Computed values

crystal; space group; case; functional; remark; volume [Å³ per atom]; expt.
CuGaSeTe; I212121, no. 24; -; PBEsol+D3(BJ); -; 23.4; -
Hf3SnO8; P-43m, no. 215; -; PET-OMAD-S (machine-learned potential); -; 10.9; -
SbNS2Cl6; Immm, no. 71; 2 GPa; PBEsol+D3; -; 22.5; SbNS2Cl6 (Immm) at ambient pressure: volume = 26.22 Å³/atom (diffraction)
RbMgBi; P4/nmm, no. 129; (110)-plane biaxial strain: -2.25%; TPSS; -; 35.7; -
ordered In0.5Ga0.5N; R3m, no. 160; 4 GPa; DFT (PBEsol); -; 13.1; -
HfSnSe2Te2; Pm, no. 6; -; rVV10; -; 30.5; -
In2Se; P-3m1, no. 164; -; HSE06 hybrid DFT; -; 28.2; -
Ag2BaSrSb2; P-4m2, no. 115; -; SevenNet-l3i5 (machine-learned potential); -; 34.2; -
Sb3Te2; R-3m, no. 166; -; PET-OMAD-S (machine-learned potential); doubtful: it relaxed to a cell whose proportions differ from the given one's by over 8%; 30.3; -
TaVSn2; I4mm, no. 107; 1 GPa; HISS; -; 20.3; -
CaAg2La; Fm-3m, no. 225; -; r2SCAN meta-GGA; -; 26.3; -
CaF2; Pnnm, no. 58; -; DFT (PBEsol); -; 15.7; CaF2 (Fm-3m): volume = 13.59 Å³/atom (diffraction)